Simulation summary

Formula  Space group  Case  Theory  Remark  Result  lab value
monoclinic Hf2ZrCN2  C2/m, No. 12  C2/m-ordered  DFT-PBEsol  -  electronic DOS in a window of about ±0.4 eV centered on the Fermi energy 0.261 states/eV per atom  -
orthorhombic BaSrTi2O6  Amm2, No. 38  +1% (010) biaxial strain  DFT-PBEsol  -  first-shell Ti bond distance (max.) 2.100 Å; strain perpendicular to the (010) plane -0.471 %  -
monoclinic CoCd3O4  Pm, No. 6  -  DFT-PBEsol  -  volume 15 Å3/atom  -
tetragonal AgScNb2O7  I-4m2, No. 119  pressure: 2.5 GPa  r²SCAN+D3(BJ)-ATM  -  calculated lowest direct band-gap energy E_dir 0.969 eV  -
rhombohedral SnAl4  R-3m, No. 166  -  PET-OMat-S (machine-learned potential)  -  lowest ω_opt(Γ) (< 0 if imaginary) 45.87 1/cm  -
orthorhombic Fe3Pd2  Fmmm, No. 69  in the Fe3Co2 lattice  DFT-PBEsol  -  electronic DOS in a window of about ±0.2 eV centered on the Fermi energy 0.954 states/eV per atom; spin polarization near EF 4.53 %; largest atomic spin magnetic moment 2.293 μB  -
orthorhombic VNb2TaO8  Cmm2, No. 35  -  DFT (LDA)  doubtful: it includes the strain energy of another functional's geometry  formation energy per atom -2.9 eV per atom  -
orthorhombic LaInO3  -  uniaxial [010] strain of -1.5%  MACE-MPA-0 (machine-learned potential)  -  E_strain 1.365 meV per atom; uniaxial stress (tension positive) -2.058 GPa  -
orthorhombic TaWMo  Fmm2, No. 42  -1.6% (001) biaxial strain  DFT (LDA)  -  electronic DOS in a window of about ±0.2 eV centered on the Fermi energy 0.454 states/eV per atom; mean carrier speed at the Fermi energy 8.469 10⁵ m/s; E_strain 11.70 meV per atom; ⟨σ∥⟩ (tension positive) -7.515 GPa  -
orthorhombic PtFeCoNi  Pmm2, No. 25  -  DFT-PBEsol  -  calculated electronic band gap 0.0 eV  -
tetragonal SrGaSO2  P4/mmm, No. 123  -  PET-OMat-S (machine-learned potential)  -  lowest ω_opt(Γ) (< 0 if imaginary) -128.0 1/cm  -
2H-ZnS  -  wurtzite starting geometry  DFT-PBE  -  formation energy per atom -0.8 eV per atom  ZnS (phase not stated): formation enthalpy = -202.9 kJ/mol, or -1.051 eV/atom (298 K)
Rb3Cl2Br  P-6m2  -  PBE+D3(BJ)  -  polycrystalline shear modulus in the Voigt-Reuss-Hill approximation 6.50 GPa; E_Hill 17.18 GPa; elastic stiffness constant C11 20.78 GPa; elastic stiffness constant C12 13.83 GPa; elastic stiffness constant C13 10.64 GPa  -
tetragonal YScGaN3  I4mm, No. 107  -  revPBE  -  formation energy per atom -1.2 eV per atom  -
orthorhombic Pb2SnS2Se  Imm2, No. 44  +1.5% (001) biaxial strain  DFT (LDA)  -  volume 25 Å3/atom  -
InGa7Se7S  P3m1  +2% uniaxial strain along [11-20]  SevenNet-0+D3(BJ) (machine-learned potential)  -  E_strain 2.091 meV per atom; uniaxial stress (tension positive) 1.310 GPa  -
hexagonal Rb6AuCuO2  P-6m2, No. 187  +3.6% (0001) biaxial strain  PBE0  -  calculated electronic band gap 2.6 eV  -
Al6PAs5  P3m1  -  DFT-PBEsol  -  elastic stiffness constant C13 39.29 GPa; elastic stiffness constant C33 145.1 GPa; elastic stiffness constant C44 35.68 GPa; Poisson's ratio (Hill) 0.270; calculated Vickers hardness (empirical relation) 6.117 GPa; longitudinal sound velocity vl (polycrystalline) 6.070 km/s  -
hexagonal ordered Co2Ge0.5Si0.5  P-6m2, No. 187  -  DFT-PBE  -  electronic DOS in a window of about ±0.2 eV centered on the Fermi energy 0.950 states/eV per atom  -
orthorhombic AuCuNiSn  Pmn21, No. 31  -  MS2  -  electronic DOS in a window of about ±0.2 eV centered on the Fermi energy 0.445 states/eV per atom  -
tetragonal Ti2AgCu  P4mm, No. 99  -  MACE-MPA-0 (machine-learned potential)  -  volume 16 Å3/atom  -
hexagonal AgCNS  P63mc, No. 186  -  PBEsol0  -  calculated electronic band gap 3.7 eV  AgCNS (C2/c): band gap = 3.4 eV (powder, nanostructure, diffuse reflectance)
tetragonal ZrFeBC  P4mm, No. 99  -  DFT-PBEsol  -  formation energy per atom -0.4 eV per atom  -
trigonal ordered GaP0.5As0.5  P3m1, No. 156  in the In2PAs lattice  DFT-HSE06  -  calculated electronic band gap 0.0 eV  unstrained GaP0.5As0.5 (alloy, F-43m): band gap = 2.05 eV